Simulation summary

Within PBE+D3, CuAu-ordered Ga2PAs (space group P-4m2) (+0.8% biaxial strain in the (001) plane) is found to have a cell volume per atom of 22.2 Å^3/atom.
Within PBE, Tm2Co15Al2 (space group R-3m) is found to have a cell volume per atom of 12.7 Å^3/atom.
CdZn2Se3 (space group Cc) was studied in Stillinger-Weber (force field), where its cell volume per atom equals 24.3 Å^3/atom.
Within r2SCAN+D3(BJ), ordered GaSe0.25S0.75 (space group P3m1) ((0001) plane strained biaxially by -1.6%) is found to have a cell volume per atom of 21.8 Å^3/atom.
TiAl2 (space group Cmmm) was studied in PBE, where its cell volume per atom equals 16.0 Å^3/atom. Experiment gives TiAl2 (Cmmm) a volume of 16.09 Å³/atom (diffraction).
Tl4TiCrO6 (space group C2/c) was studied in PBE+U, where its cell volume per atom equals 16.1 Å^3/atom.
Within CHGNet 0.3.0 (machine-learned potential), CoNbO4 (space group Cmmm) (at a pressure of 15 GPa) is found to have a cell volume per atom of 9.9 Å^3/atom. Experimentally, CoNbO4 (C2/m) at ambient pressure has a volume of 11.76 Å³/atom (diffraction).
CsGaBrF2 (space group Imm2) was studied in PET-MAD-S 1.6 (machine-learned potential), where its cell volume per atom equals 28.3 Å^3/atom.
defect chalcopyrite HgGa2Te4 (space group I-4) was studied in MACE-MPA-0 (machine-learned potential), where its cell volume per atom equals 33.8 Å^3/atom.
Within PBE, SbO2 (space group I41/amd) is found to have a cell volume per atom of 16.7 Å^3/atom. In the lab, SbO2 (Pna21) shows a volume of 12.81 Å³/atom (diffraction).
Within Tersoff (force field), wurtzite ZnO (space group P63mc) (-0.75% uniaxial strain along [11-20]) is found to have a cell volume per atom of 11.8 Å^3/atom. When unstrained ZnO (P63mc) is measured, the volume is 11.90 Å³/atom (293 K, diffraction).
Sc2Ge2S5 (space group P-3m1) was studied in rev-vdW-DF2, where its cell volume per atom equals 20.7 Å^3/atom.